Calculated properties

Formula & Space group & Case & lab value & Functional & Remark & Result \\
\hline
Al₃Ge₃Y & P6₃mc & - & - & r²SCAN & - & ρ 4.25 g/cm³; crystal binding energy relative to isolated atoms 4.15 eV atom⁻¹; N(EF) 0.149 per eV per atom \\
IrLaOP & P4/nmm & (103) surface & - & r²SCAN & - & γ_surf 1.0 J m-2 \\
MnPtZn₂ & Fm3̄m & - & - & r²SCAN & - & ρ 11.24 g/cm³; formation energy with respect to competing phases 37 meV atom⁻¹; crystal binding energy relative to isolated atoms 3.42 eV atom⁻¹; N(EF) 0.30 per eV per atom \\
Mg₂Sc₂Ti & I4/mmm & - & - & r²SCAN & - & formation energy 0.0 eV atom⁻¹ \\
Mn₂Tm & P6₃/mmc & - & - & r²SCAN & - & ρ 8.03 g/cm³; formation energy with respect to competing phases 10 meV atom⁻¹; N(EF) 0.73 per eV per atom \\
AgGe₂Sr & Pnma & - & - & r²SCAN & - & net spin moment 0.0 Bohr magnetons per atom \\
SrCo2(PO4)2 & P-3 & - & - & r2SCAN+U & - & elastic shear modulus 25 GPa; Young's modulus 69 GPa \\
CuMgO₇V₂ & P2/c & - & - & r2SCAN+U & - & elastic shear modulus 36 GPa; Young's modulus 95 GPa \\
CaZn4O5 & P3m1 & - & - & Boltzmann equation in the hybrid HSE06 & - & proportion of lattice thermal conductivity due to interband phonon tunnelling at room temperature (Boltzmann transport, HSE06) 3.12 %; ratio of maximum to minimum directional lattice thermal conductivity at room temperature from the Boltzmann transport equation with HSE06 2.46; HSE06-BTE phonon thermal conductivity at room temperature, minimised over all directions 7.30 W/(m K); mean relative phonon linewidth at room temperature (BTE, HSE06) 1.53 %; Tr(κph)/3 at room temperature at the HSE06 level 14.4 W/(m K) \\
In₆O₁₂Te & R3̄ & - & - & r2SCAN+rVV10 & - & max. AOFM for longitudinal acoustic waves 2.16 10⁻¹⁵ s³/kg; largest Brillouin scattering figure of merit n⁷p²/ρv 141 10⁻⁹ m² s/kg; mean refractive index change per unit pressure -4.40 10⁻³ per GPa; largest stress-optical coefficient 3.26 per TPa \\
AuGe₃Na & I4mm & - & - & r²SCAN & - & ρ 7.00 g/cm³; formation energy with respect to competing phases 125 meV atom⁻¹; crystal binding energy relative to isolated atoms 3.30 eV atom⁻¹; N(EF) 0.31 per eV per atom \\
Al₂Ni & I4/mmm & - & - & r²SCAN & - & average volume per atom 15 Å³ per atom \\
Al₄C₅Ti₂ & R3̄m & - & - & r²SCAN & - & ρ 3.65 g/cm³; formation energy with respect to competing phases 73 meV atom⁻¹; crystal binding energy relative to isolated atoms 6.05 eV atom⁻¹; N(EF) 0.18 per eV per atom \\
PdCd2In & P63/mmc & - & - & r²SCAN & - & elastic shear modulus 30 GPa; Young's modulus 81 GPa \\
Cu₄Pd₈Sr & I4/mmm & - & - & r²SCAN & - & ρ 9.99 g/cm³; formation energy with respect to competing phases 15 meV atom⁻¹; crystal binding energy relative to isolated atoms 4.09 eV atom⁻¹; N(EF) 0.57 per eV per atom \\
cubic Laves phase Ir₂Np & - & - & volume = 17.46 Å³/atom (diffraction) & r²SCAN & - & average volume per atom 18 Å³ per atom \\
Sn2O3 & R-3 & - & - & HSE & - & computed lowest direct bandgap 3.50 eV \\
Pr₄Pt₃Te & P6₃/mmc & - & - & r2SCAN+rVV10 & 4f moments left out & net spin moment 0.0 Bohr magnetons per atom \\
La2Bi4O9 & C2 & - & - & r²SCAN & - & average volume per atom 17 Å³ per atom \\
CSb₂Sc₄ & I4/mmm & wavelength: 633, thickness: 10 & - & PBEsol, for the best-conducting or the mean polarisation & above a zero of ε1 at 0.48 eV that is too damped to count & lowest plasmon excitation energy (polarization-averaged or polarized along the best-conducting direction) 15.59 eV \\
CuCr2O4 & I41/amd & - & formation enthalpy = -1293 kJ/mol (298 K) & HSE & - & formation energy -1.9 eV atom⁻¹ \\
melilite-type Ba₂CuGe₂O₇ & - & - & - & r2SCAN+U, with HSE06's ε∞ & - & highest Γ-point phonon frequency including LO–TO splitting 836 cm⁻¹ \\
Gd₂HgS₄ & Fd3̄m & - & - & r²SCAN & - & κ-weighted median phonon MFP (r2SCAN, BTE, 300 K) 14.5 nm; four-phonon scattering rate of heat-carrying phonons normalized to their total rate at room temperature (Boltzmann equation, r2SCAN functional) 16.0 % \\
hollandite O₂Ti & I4/m & - & O2Ti (phase not stated): thermal conductivity = 12.6 W/(m K) (along c, 309 K); O2Ti (tetragonal): thermal conductivity = 8.4 W/(m K) (single crystal, in the basal plane, 298 K) & r2SCAN+U & - & r2SCAN+U phonon thermal conductivity in the a direction at room temperature from Boltzmann transport theory 4.53 W/(m K); κ_lat,b (300 K, BTE, r²SCAN+U) 4.53 W/(m K); lattice thermal conductivity along the c axis at room temperature (BTE, r2SCAN+U) 9.10 W/(m K); largest principal value of the r2SCAN+U BTE lattice thermal conductivity tensor at room temperature 9.10 W/(m K); MFP above which phonons contribute half of κL at room temperature from the Boltzmann transport equation with r²SCAN+U 35.1 nm; average κL at room temperature without isotope scattering (r2SCAN+U, phonon BTE) 6.07 W/(m K) \\